DFT results

| formula | space group | functional | calculated band gap E_g [eV] | experiment |
|---|---|---|---|---|
| orthorhombic Zr2O3Te | Pcca | HSE06 | 1.49 | - |
| orthorhombic CsCdAl2P3 | Ama2 | HSE06 | 1.36 | - |
| Cu12Zn6Ge5TeSe24 | C2 | HSE06 | 0.78 | - |
| TlSe-type TlInS2 | - | r2SCAN | 1.24 | TlInS2 (monoclinic layered, C2/c): band gap 2.23 eV (300 K, optical measurements) |
| monoclinic SrBeF4 | P2_1/c | HSE06 | 9.99 | - |
| Rh4Ge3Sb6Se3 | R-3 | r2SCAN+rVV10 | 0.31 | - |
| triclinic Lu15UW7SbO48 | P1 | r2SCANh | 1.93 | - |
| orthorhombic CsGaC9Te2 | Fmmm | LDA | 0.00 | - |